{"compound": "AgCuAl6", "space_group": "P4/mmm", "system": "+1.6% biaxial strain in the (001) plane, other dimensions held", "method": "LDA", "electronic density of states near the Fermi level (within about 0.2 eV) [states/eV per atom]": 0.363, "ΔE vs. the undeformed cell [meV per atom]": 5.431, "mean in-plane stress (negative in compression) [GPa]": 3.545}
{"compound": "WC", "space_group": "P63mc", "method": "r2SCAN", "electronic density of states near the Fermi level (within about 0.2 eV) [states/eV per atom]": 0.233, "mean Fermi speed [10⁵ m/s]": 3.547}
{"compound": "VSnS2Se2", "space_group": "P3m1", "method": "LDA", "electronic density of states near the Fermi level (within about 0.2 eV) [states/eV per atom]": 0.398, "spin polarisation in the vicinity of the Fermi level [%]": 81.32, "largest atomic spin magnetic moment [μB]": 1.071}
{"compound": "La2RuAlO6", "space_group": "P4/mmm", "system": "at 3 GPa", "method": "RPBE+U", "electronic density of states near the Fermi level (within about 0.2 eV) [states/eV per atom]": 0.289, "spin polarisation in the vicinity of the Fermi level [%]": -24.82, "largest atomic spin magnetic moment [μB]": 0.503}
{"compound": "CdTaSb2", "space_group": "P3m1", "method": "RPBE", "electronic density of states near the Fermi level (within about 0.2 eV) [states/eV per atom]": 0.885, "mean Fermi speed [10⁵ m/s]": 1.632}
{"compound": "Hg2STe", "space_group": "R3m", "system": "ε_[11-20] = +1.5%, uniaxial", "method": "LDA", "electronic density of states near the Fermi level (within about 0.2 eV) [states/eV per atom]": 0.071, "ΔE vs. the undeformed cell [meV per atom]": 0.718, "σ_uniaxial (tensile > 0) [GPa]": 0.602}
{"compound": "CuGaF4", "space_group": "Cmmm", "method": "PBE+D3(BJ)", "remark": "doubtful", "electronic density of states near the Fermi level (within about 0.2 eV) [states/eV per atom]": 0.230}
{"compound": "CoZnTe2", "space_group": "P3m1", "system": "+1.5% isotropic strain within the (11-20) plane", "method": "PBE", "electronic density of states near the Fermi level (within about 0.2 eV) [states/eV per atom]": 0.579, "mean Fermi speed [10⁵ m/s]": 2.902, "spin polarisation in the vicinity of the Fermi level [%]": -23.83, "largest atomic spin magnetic moment [μB]": 1.741, "ΔE vs. the undeformed cell [meV per atom]": 2.753, "mean in-plane stress (negative in compression) [GPa]": 1.114}
{"compound": "1T-TiSe2", "system": "at 2 GPa", "method": "PBE+D3(BJ)", "electronic density of states near the Fermi level (within about 0.2 eV) [states/eV per atom]": 0.316, "mean Fermi speed [10⁵ m/s]": 4.462}
{"compound": "HfTaGe2", "space_group": "P4/mmm", "method": "PBEsol", "electronic density of states near the Fermi level (within about 0.2 eV) [states/eV per atom]": 0.500, "mean Fermi speed [10⁵ m/s]": 4.989, "shear modulus (VRH average) [GPa]": 62.62, "polycrystalline Young's modulus (Hill) [GPa]": 164.3, "C11 [GPa]": 226.1, "C12 [GPa]": 168.5}
{"compound": "NaSb", "space_group": "P4/mmm", "method": "PBEsol", "electronic density of states near the Fermi level (within about 0.2 eV) [states/eV per atom]": 0.303, "mean Fermi speed [10⁵ m/s]": 11.76}
{"compound": "BiFeO3", "space_group": "R3c", "system": "(0001) biaxial strain, ε∥ = -1.5%, ε⊥ = 0", "method": "LDA", "remark": "not the ground state", "electronic density of states near the Fermi level (within about 0.2 eV) [states/eV per atom]": 0.631, "spin polarisation in the vicinity of the Fermi level [%]": -60.86, "largest atomic spin magnetic moment [μB]": 2.523, "observed": "unstrained BiFeO3 (R3c): ordered moment 3.8 μB (for Fe, approximate)"}
{"compound": "Hf3Ti2N5", "space_group": "C2/m", "method": "r2SCAN", "electronic density of states near the Fermi level (within about 0.2 eV) [states/eV per atom]": 0.385}
{"compound": "α-Sn", "method": "PBEsol", "electronic density of states near the Fermi level (within about 0.2 eV) [states/eV per atom]": 0.068, "shear modulus (VRH average) [GPa]": 21.77, "polycrystalline Young's modulus (Hill) [GPa]": 55.75, "C11 [GPa]": 62.76, "C12 [GPa]": 32.12, "C44 [GPa]": 27.54, "observed": "C11 69 GPa (inelastic neutron scattering), C12 29.3 GPa (inelastic neutron scattering), C44 36.2 GPa (gray tin); Sn (tetragonal, I41/amd): Young's modulus 54.3 GPa (polycrystal); Sn (β, I41/amd): shear modulus 18.4 GPa (293 K)"}
{"compound": "fcc Cu", "method": "rev-vdW-DF2", "electronic density of states near the Fermi level (within about 0.2 eV) [states/eV per atom]": 0.304, "mean Fermi speed [10⁵ m/s]": 10.88, "shear modulus (VRH average) [GPa]": 52.14, "polycrystalline Young's modulus (Hill) [GPa]": 140.1, "C11 [GPa]": 185.5, "C12 [GPa]": 130.3, "observed": "shear modulus 48.3 GPa (293 K, isotropic aggregate), Young's modulus 124 GPa (fcc), C11 168 GPa (fcc, single crystal), C12 121 GPa (fcc, single crystal, 298 K)"}
{"compound": "CuTlO2", "space_group": "P63/mmc", "method": "PBEsol", "remark": "doubtful", "electronic density of states near the Fermi level (within about 0.2 eV) [states/eV per atom]": 0.280}
{"compound": "HfTaCN", "space_group": "P3m1", "method": "PBE", "electronic density of states near the Fermi level (within about 0.2 eV) [states/eV per atom]": 0.691, "mean Fermi speed [10⁵ m/s]": 3.120}
{"compound": "Ta2Nb3P5", "space_group": "R-3m", "method": "PBEsol", "electronic density of states near the Fermi level (within about 0.2 eV) [states/eV per atom]": 0.652}
{"compound": "CdSiSb2", "space_group": "R3m", "system": "at the lattice parameters of PbSiSb2", "method": "rev-vdW-DF2", "electronic density of states near the Fermi level (within about 0.2 eV) [states/eV per atom]": 0.813, "mean Fermi speed [10⁵ m/s]": 3.863}
{"compound": "L12 LaPd3", "space_group": "Pm-3m", "method": "SCAN", "electronic density of states near the Fermi level (within about 0.2 eV) [states/eV per atom]": 0.231, "mean Fermi speed [10⁵ m/s]": 7.878}
{"compound": "WNbVSi6", "space_group": "P2", "method": "PBE", "remark": "doubtful: the k-mesh, or the interpolation on it, may be too coarse", "electronic density of states near the Fermi level (within about 0.2 eV) [states/eV per atom]": 0.378}
{"compound": "LiCaSn2", "space_group": "F-43m", "method": "PBE", "electronic density of states near the Fermi level (within about 0.2 eV) [states/eV per atom]": 0.478, "mean Fermi speed [10⁵ m/s]": 5.658}
{"compound": "Mn2FeCo", "space_group": "Pmm2", "system": "ε_[001] = -2%, uniaxial", "method": "LDA", "remark": "doubtful", "electronic density of states near the Fermi level (within about 0.2 eV) [states/eV per atom]": 1.171, "mean Fermi speed [10⁵ m/s]": 2.717}
{"compound": "Al3NPSb", "space_group": "Cm", "system": "uniaxially strained by +1.5% along [100], zero transverse strain", "method": "PBEsol", "electronic density of states near the Fermi level (within about 0.2 eV) [states/eV per atom]": 0.182, "ΔE vs. the undeformed cell [meV per atom]": 2.273, "σ_uniaxial (tensile > 0) [GPa]": 2.664}